First-principles data

Ti (Fm-3m), neutral nitrogen in an interstitial position (N_i), 27-atom simulation cell; BLYP; density of states within about 0.4 eV of the Fermi level: 1.585 states/eV per atom
NbMo2CN2 (P-6m2), neutral niobium vacancy (V_Nb), 24-atom simulation cell; PBEsol; density of states within about 0.4 eV of the Fermi level: 0.304 states/eV per atom
YSc3In2N6 (Pmmm); r²SCAN; theoretical band gap: 1.06 eV
Y6GaB2Pb (P4/mmm); PET-OMAD-S (machine-learned potential); bulk modulus: 62 GPa
delafossite AuAlO2 (R-3m), neutral aluminum antisite on the gold site (Al_Au), pure-element reservoirs, 28-atom supercell; PBEsol; formation energy: -1.93 eV
HfSi2 (Fddd), (100) surface plane, thickness t = 6.3 Å; PBE (remark: doubtful: it includes the strain energy of another functional's geometry); surface energy: 1.99 J/m²
phenacite-type Ge3N4, (0001) surface plane, thickness t = 4.6 Å; HSE06@PBE; electron affinity: 5.36 eV
NiFe (R-3m); PW91; net magnetic moment: 1.59 μB per atom [measured: Fe0.5Ni0.5 (alloy, Fm-3m): saturation moment per atom 1.65 μB (magnetisation)]
AsPTe3 (C2/m); r²SCAN; hole mass (harmonic mean over directions): 0.131 m_e
ZnIn2TeSe3 (Cm); r²SCAN; density: 5.333 g/cm³; mean distance to the nearest neighbour: 2.540 Å; lattice constant a: 8.289 Å; lattice constant b: 8.477 Å; lattice constant c: 7.102 Å; β of the conventional cell: 124.6 °
Sb2Te3, two-dimensional (2D) nanosheet, -2% in-plane biaxial strain; PBE; electron affinity: 4.01 eV
MoSSe, Cl substituting for Se in a sheet, 25% Cl; PBE; height between the outermost atoms: 3.299 Å; mean distance from the doped site to its 3 nearest neighbours: 2.536 Å; change in area per atom: -1.324 %